First-principles data

Th2ZnP2O2 [P-4m2] / HSE06 / calculated VBM–CBM gap: 0.65 eV
tungstenite (tungsten disulfide) [P6_3/mmc, hexagonal] / DD-r2SCANH with spin-orbit coupling / calculated VBM–CBM gap: 1.94 eV; vs observed: band gap = 1.49 eV (scanning tunnelling spectroscopy)
Ga3AlSb4 [P-43m] / HSE06 / calculated VBM–CBM gap: 1.06 eV
I-copper tungsten sulfide [I-42m, tetragonal] / HSE06+D3 / calculated VBM–CBM gap: 2.27 eV; vs observed: optical gap = 2.1 eV (roughly, at an unstated temperature, by diffuse reflectance, on a powder)
Li3AgTe2 [Cmcm, orthorhombic] / HSE06 / calculated VBM–CBM gap: 2.52 eV
K2NiAs2 [Cmcm, orthorhombic] / HSE06 / calculated VBM–CBM gap: 1.40 eV
Lu2PoO2 [I4/mmm, tetragonal] / r2SCAN+rVV10 / calculated VBM–CBM gap: 0.61 eV
WMo2O9 [P21/m] / HSE06 / calculated VBM–CBM gap: 3.02 eV
YRu2Ge2 [I4/mmm] / r2SCAN+rVV10 / calculated VBM–CBM gap: 0.00 eV
BaOsF6 [R-3] / r2SCAN / calculated VBM–CBM gap: 0.65 eV
NaGe2AsCl14 [P-31c, trigonal] / vdW-DF-cx / calculated VBM–CBM gap: 1.57 eV
Ba2Pb2Ti3O10 [Fmm2, orthorhombic] / HSE06 / calculated VBM–CBM gap: 3.39 eV